Simulation summary

| compound | symmetry | system | measured | theory | result |
|---|---|---|---|---|---|
| Pt₄GeSi | C2/m | - | - | r2SCAN | lattice constant a 7.290 Å; b 3.951 Å; c 7.318 Å |
| GaNb₂C MAX phase | P6₃/mmc | - | a = 3.13 Å (H phase (Cr2AlC type)) | PBEsol | lattice constant a 3.120 Å; c 13.45 Å |
| SnPbSe₂Te | R3m | - | - | rVV10 | lattice constant a 4.216 Å; c 29.52 Å |
| BiCl₃ | Pm3̄m | - | BiCl3 (phase not stated): density 4.7 g/cm³ (298 K) | r2SCAN | lattice constant a 5.393 Å; ρ 3.338 g/cm³; ⟨d_NN⟩ 2.697 Å; average distance between Bi and its 6 nearest neighbours 2.697 Å |
| Cd₃MgTe₄ | R3m | - | - | PBEsol | lattice constant a 4.584 Å; c 44.79 Å |
| Al₆Cu₂AgCo | P3m1 | - | - | PBEsol | lattice constant a 4.138 Å; c 10.02 Å |
| Co2AlO4 | Imma | - | - | PBE | lattice constant a 5.736 Å; b 5.755 Å; c 8.135 Å |
| MnS | R-3m | As substituting for S, 1 in 14 | - | PBEsol | lattice constant a 3.576 Å; c 8.639 Å; avg. dopant–NN distance (6 neighbors) 2.535 Å; relative change in mean atomic volume -0.136 % |
| GeCu₂O₄ | Fddd | aluminum replacing germanium, 1 of 4 replaced | - | PBEsol | lattice constant a 7.796 Å; b 7.797 Å; c 10.01 Å; avg. dopant–NN distance (4 neighbors) 1.790 Å; relative change in mean atomic volume -0.748 % |
| B2 YZn | Pm-3m | - | a = 3.577 Å (CsCl type, 298 K) | PBE | lattice constant a 3.572 Å; ρ 5.622 g/cm³; ⟨d_NN⟩ 3.093 Å; average distance between Zn and its 8 nearest neighbours 3.093 Å |
| InGaB2P2Sb2 | P3m1 | - | - | LDA | lattice constant a 3.781 Å; c 25.57 Å |
| NbTa₄N₅ | P6̄m2 | - | - | PBEsol | lattice constant a 2.926 Å; c 14.34 Å |
| Sb₄S₃Te₃ | C2/m | - | - | LDA | lattice constant a 19.05 Å; b 4.063 Å; c 7.025 Å; ρ 5.936 g/cm³; ⟨d_NN⟩ 2.780 Å; angle between the a and c axes of the conventional cell 96.15 deg |
| AlGaSb₂ | Pm | - | - | PBEsol | lattice constant a 7.493 Å; b 4.347 Å; c 10.60 Å |
| Hg₃CdSe₂Te₂ | Cmm2 | antimony replacing tellurium, 1 of 8 replaced | - | PBE | lattice constant a 9.097 Å; b 9.094 Å; c 6.480 Å; avg. dopant–NN distance (4 neighbors) 2.767 Å; relative change in mean atomic volume -0.287 % |
| FeB-type TiSi | Pnma | germanium replacing silicon, 25% Ge substitution | - | PBE | lattice constant a 6.587 Å; b 3.677 Å; c 5.040 Å; avg. dopant–NN distance (9 neighbors) 2.629 Å; relative change in mean atomic volume 2.106 % |
| Pb₂Pd | I4/mcm | silver replacing palladium, 1 of 8 replaced | - | PBE | lattice constant a 7.076 Å; c 5.915 Å; avg. dopant–NN distance (10 neighbors) 3.068 Å; relative change in mean atomic volume 1.349 % |
| Mo₆Fe₇ μ phase | - | vanadium replacing molybdenum (15-fold site), 16.7% V substitution | - | LDA | lattice constant a 4.631 Å; c 25.08 Å; avg. dopant–NN distance (15 neighbors) 2.762 Å; relative change in mean atomic volume -1.278 % |
| TiCuK₂S₄ | P6̄m2 | - | - | PBEsol | lattice constant a 4.064 Å; c 13.22 Å |
| WTa | Cmmm | iron replacing tungsten, 25% Fe substitution | - | PBEsol | lattice constant a 3.175 Å; b 4.519 Å; c 4.446 Å; avg. dopant–NN distance (8 neighbors) 2.747 Å; relative change in mean atomic volume -3.494 % |
| MoTiS₄ | P6̄m2 | - | - | PBE+D3(BJ) | lattice constant a 3.219 Å; c 11.85 Å |
| VCdAgO₄ | Pnma | - | a = 9.786, b = 6.994, c = 5.439 Å (diffraction, on the paper's own axes) | PBE | lattice constant a 10.02 Å; b 7.064 Å; c 5.524 Å |
| trigonal Cs₃Sb₂Cl₉ | P321 | - | a = 7.633, c = 9.345 Å (diffraction) | PBEsol | lattice constant a 7.542 Å; c 9.235 Å |
| Sn₂AlInO₆ | R3 | - | - | PBEsol | lattice constant a 5.441 Å; c 14.42 Å |